With LDA, we obtain for a 2D sheet of Zr2PtSe6 an average nearest-neighbor distance of 2.555 angstrom, a thickness t measured between outermost atomic centres of 3.166 angstrom, a lattice parameter a of 6.209 angstrom and a ⟨d⟩ from the Pt site to its 6 NNs of 2.529 angstrom. Calculations on NaCl-type sodium iodide (pressure: 2 GPa) with SevenNet-0 (machine-learned potential) yield a V/N of 30.9 Å³/atom. Measurements on NaI (Fm-3m) at ambient pressure find a volume of 33.90 Å³/atom (diffraction).